First-principles data

| crystal | space group | case | theory | result | measured |
|---|---|---|---|---|---|
| Mn3Sn | P63/mmc | no spin | PBEsol | cell parameter a 5.396 Å; unit-cell edge length c 4.103 Å; density 9.099 g/cm^3; average nearest-neighbor distance ⟨dNN⟩ 2.454 Å | - |
| Ca2VN3 | C2/c | +0.75% (001) biaxial strain | PBEsol | cell parameter a 5.584 Å; b-axis lattice constant 10.40 Å; unit-cell edge length c 11.45 Å; density 3.462 g/cm^3; average nearest-neighbor distance ⟨dNN⟩ 1.989 Å; smallest first-neighbour distance of vanadium 1.740 Å | Ca2VN3 (C2/c): a = 5.595, b = 10.41, c = 11.622 Å (powder, 293 K, diffraction, on the paper's own axes) |
| Si4C3Ge | P3m1 | - | rVV10 | cell parameter a 3.068 Å; unit-cell edge length c 13.49 Å; density 3.337 g/cm^3; average nearest-neighbor distance ⟨dNN⟩ 1.969 Å | - |
| tellurium tetrafluoride | P212121 | - | PBE+D3(BJ) | cell parameter a 5.486 Å; b-axis lattice constant 5.954 Å; unit-cell edge length c 9.827 Å; density 4.213 g/cm^3; average nearest-neighbor distance ⟨dNN⟩ 1.961 Å; smallest first-neighbour distance of tellurium 1.883 Å | a = 5.36, b = 6.22, c = 9.64 Å (diffraction, on the paper's own axes), density = 4.22 g/cm³ (orthorhombic, single crystal, pycnometry) |
| BaSrPt10 | P6/mmm | -2% biaxial strain in the (0001) plane | PBE | cell parameter a 5.427 Å; unit-cell edge length c 8.902 Å; density 15.91 g/cm^3; average nearest-neighbor distance ⟨dNN⟩ 2.786 Å; smallest first-neighbour distance of barium 3.133 Å; d_max from Ba to its first coordination shell 3.516 Å | - |
| MoW3S8 | Imm2 | - | PBE+D3(BJ) | cell parameter a 3.153 Å; b-axis lattice constant 24.23 Å; unit-cell edge length c 5.461 Å; density 7.198 g/cm^3; average nearest-neighbor distance ⟨dNN⟩ 2.404 Å; smallest first-neighbour distance of molybdenum 2.401 Å | - |
| Zn2HfSnO6 | P21/c | -1.5% biaxial strain in the (010) plane | PBEsol | cell parameter a 5.227 Å; b-axis lattice constant 5.418 Å; unit-cell edge length c 9.292 Å; density 7.978 g/cm^3; average nearest-neighbor distance ⟨dNN⟩ 2.015 Å; smallest first-neighbour distance of tin 2.041 Å | - |
| Zr2V3Pb3Si | P-62m | - | PBE | cell parameter a 8.480 Å; unit-cell edge length c 5.730 Å | - |
| Pb5Ge3O8 | Cm | under 1 GPa | rev-vdW-DF2 | cell parameter a 5.014 Å; b-axis lattice constant 4.875 Å; unit-cell edge length c 22.03 Å; density 8.522 g/cm^3; average nearest-neighbor distance ⟨dNN⟩ 2.063 Å; mean distance between the lead site and the 4 closest atoms 2.434 Å | - |
| TaMoN2 | P-3m1 | - | PBEsol | cell parameter a 2.867 Å; unit-cell edge length c 5.740 Å; density 12.39 g/cm^3; average nearest-neighbor distance ⟨dNN⟩ 2.186 Å | - |
| K4InTaCl12 | R-3m | +3% (0001) biaxial strain | PBEsol | cell parameter a 7.255 Å; unit-cell edge length c 34.53 Å; density 2.777 g/cm^3; average nearest-neighbor distance ⟨dNN⟩ 2.593 Å; smallest first-neighbour distance of tantalum 2.357 Å; d_max from Ta to its first coordination shell 2.357 Å | - |
| GeSi3 | P3m1 | +2.4% (0001) biaxial strain | PBE | cell parameter a 3.990 Å; unit-cell edge length c 19.20 Å; density 2.952 g/cm^3; average nearest-neighbor distance ⟨dNN⟩ 2.407 Å; smallest first-neighbour distance of silicon 2.387 Å; d_max from Si to its first coordination shell 2.441 Å | - |
| Ga2Al2P3As | Cm | uniaxial [001] strain of +1% | PBE | cell parameter a 14.61 Å; b-axis lattice constant 3.913 Å; unit-cell edge length c 6.863 Å; density 3.465 g/cm^3; average nearest-neighbor distance ⟨dNN⟩ 2.399 Å; smallest first-neighbour distance of gallium 2.400 Å | - |
| In5AlP6 | Pm | -0.5% (001) biaxial strain | PBE | cell parameter a 7.163 Å; b-axis lattice constant 4.138 Å; unit-cell edge length c 10.21 Å; density 4.317 g/cm^3; average nearest-neighbor distance ⟨dNN⟩ 2.503 Å; smallest first-neighbour distance of indium 2.542 Å | - |
| PtCo3SnS2 | R-3m | uniaxial [0001] strain of +0.8% | PBEsol | cell parameter a 5.163 Å; unit-cell edge length c 13.21 Å; density 9.060 g/cm^3; average nearest-neighbor distance ⟨dNN⟩ 2.276 Å; smallest first-neighbour distance of cobalt 2.138 Å; d_max from Co to its first coordination shell 2.138 Å | - |
| 2H-MoTe2 | P63/mmc | +4.5% biaxial strain in the (0001) plane | rev-vdW-DF2 | cell parameter a 3.693 Å; unit-cell edge length c 13.75 Å; density 7.183 g/cm^3; average nearest-neighbor distance ⟨dNN⟩ 2.765 Å; smallest first-neighbour distance of molybdenum 2.765 Å; d_max from Mo to its first coordination shell 2.765 Å | unstrained MoTe2 (2H, P63/mmc): a = 3.519, c = 13.964 Å (slightly Te-deficient, MoTe2-x with x 0.01 to 0.1); unstrained MoTe2 (P63/mmc): density = 7.7 g/cm³ |
| Mn2GaP3 | P-6m2 | at 9 GPa | PBEsol | cell parameter a 3.560 Å; unit-cell edge length c 7.018 Å; density 5.876 g/cm^3; average nearest-neighbor distance ⟨dNN⟩ 2.237 Å; mean distance between the gallium site and the 8 closest atoms 2.520 Å | - |
| cubic lead titanium oxide | - | under 4 GPa | PBE | cell parameter a 3.938 Å; density 8.241 g/cm^3; average nearest-neighbor distance ⟨dNN⟩ 2.132 Å; smallest first-neighbour distance of lead 2.785 Å; d_max from Pb to its first coordination shell 2.785 Å; relative volume variation -2.209 % | PbTiO3 (P4mm) at ambient pressure: density = 7.9 g/cm³ (single crystal); PbTiO3 (cubic perovskite, Pm-3m) at ambient pressure: a = 3.961 Å |
| TiCo2Al | P4/mmm | - | PBEsol | cell parameter a 2.931 Å; unit-cell edge length c 5.609 Å; density 6.641 g/cm^3; average nearest-neighbor distance ⟨dNN⟩ 2.500 Å; smallest first-neighbour distance of titanium 2.498 Å; d_max from Ti to its first coordination shell 2.931 Å | - |
| SnGeSe2 | Pmc21 | +0.75% biaxial strain in the (001) plane | rev-vdW-DF2 | cell parameter a 4.061 Å; b-axis lattice constant 4.481 Å; unit-cell edge length c 11.26 Å; density 5.662 g/cm^3; average nearest-neighbor distance ⟨dNN⟩ 2.640 Å; smallest first-neighbour distance of selenium 2.554 Å | - |
| TiMo | R-3m | at 1.5 GPa | r2SCAN | cell parameter a 3.030 Å; unit-cell edge length c 12.12 Å; density 7.437 g/cm^3; average nearest-neighbor distance ⟨dNN⟩ 2.672 Å; smallest first-neighbour distance of molybdenum 2.672 Å; d_max from Mo to its first coordination shell 3.030 Å | - |
| AlGaN2 | P3m1 | -3% biaxial strain in the (11-20) plane | r2SCAN | cell parameter a 3.091 Å; unit-cell edge length c 4.940 Å; density 4.943 g/cm^3; average nearest-neighbor distance ⟨dNN⟩ 1.876 Å; smallest first-neighbour distance of gallium 1.905 Å; d_max from Ga to its first coordination shell 1.928 Å | - |
| Hf3Te4 | R-3m | +0.75% (0001) biaxial strain | PBE+D3(BJ) | cell parameter a 3.770 Å; unit-cell edge length c 46.33 Å; density 9.134 g/cm^3; average nearest-neighbor distance ⟨dNN⟩ 2.842 Å; smallest first-neighbour distance of hafnium 2.835 Å; d_max from Hf to its first coordination shell 3.190 Å | - |
| PtCuAl | I4mm | under 3 GPa | PBEsol | cell parameter a 3.081 Å; unit-cell edge length c 8.347 Å; density 11.97 g/cm^3; average nearest-neighbor distance ⟨dNN⟩ 2.550 Å; smallest first-neighbour distance of platinum 2.570 Å; d_max from Pt to its first coordination shell 3.081 Å | - |
| Ga4C | P-43m | - | r2SCAN | cell parameter a 4.296 Å; density 6.092 g/cm^3; average nearest-neighbor distance ⟨dNN⟩ 2.044 Å; smallest first-neighbour distance of gallium 2.044 Å; d_max from Ga to its first coordination shell 2.044 Å | - |
| CdSnHg2Se4 | Pmmm | -4.5% (001) biaxial strain | PBEsol | cell parameter a 3.881 Å; b-axis lattice constant 5.465 Å; unit-cell edge length c 8.507 Å; density 8.727 g/cm^3; average nearest-neighbor distance ⟨dNN⟩ 2.732 Å; smallest first-neighbour distance of selenium 2.732 Å | - |
| In5P4Sb | R3m | -2% (0001) biaxial strain | PBEsol | cell parameter a 4.157 Å; unit-cell edge length c 52.87 Å; density 5.162 g/cm^3; average nearest-neighbor distance ⟨dNN⟩ 2.557 Å; smallest first-neighbour distance of phosphorus 2.522 Å; d_max from P to its first coordination shell 2.551 Å | - |
| germanium | Ia-3 | - | PBEsol | cell parameter a 6.948 Å; density 5.753 g/cm^3; average nearest-neighbor distance ⟨dNN⟩ 2.456 Å | a = 6.932 Å, density = 5.846 g/cm³ (δ, cubic, metastable, decompressed from high pressure) |
| FeSi-type RuGe | - | under 2 GPa | r2SCAN | cell parameter a 4.840 Å; density 10.18 g/cm^3; average nearest-neighbor distance ⟨dNN⟩ 2.447 Å; smallest first-neighbour distance of ruthenium 2.447 Å; d_max from Ru to its first coordination shell 2.471 Å; relative volume variation -1.037 % | RuGe (cubic, P213) at ambient pressure: a = 4.85 Å |
| InAlO3 | Imma | - | PBE | cell parameter a 5.309 Å; b-axis lattice constant 7.600 Å; unit-cell edge length c 5.109 Å; density 6.116 g/cm^3; average nearest-neighbor distance ⟨dNN⟩ 1.959 Å; smallest first-neighbour distance of oxygen 1.908 Å | - |
| CuTe2I | P21/c | - | PBE+D3(BJ) | cell parameter a 8.744 Å; b-axis lattice constant 4.688 Å; unit-cell edge length c 12.81 Å; density 6.276 g/cm^3; average nearest-neighbor distance ⟨dNN⟩ 2.571 Å; cell angle beta (conventional cell) 116.1 deg | a = 8.665, b = 4.914, c = 16.496 Å (single crystal, 293 K, single-crystal X-ray diffraction, on the paper's own axes) |
| perovskite-type GdRh3B | - | - | PBEsol | cell parameter a 4.163 Å; density 10.97 g/cm^3; average nearest-neighbor distance ⟨dNN⟩ 2.254 Å; smallest first-neighbour distance of rhodium 2.082 Å; d_max from Rh to its first coordination shell 2.082 Å | a = 4.183 Å (powder) |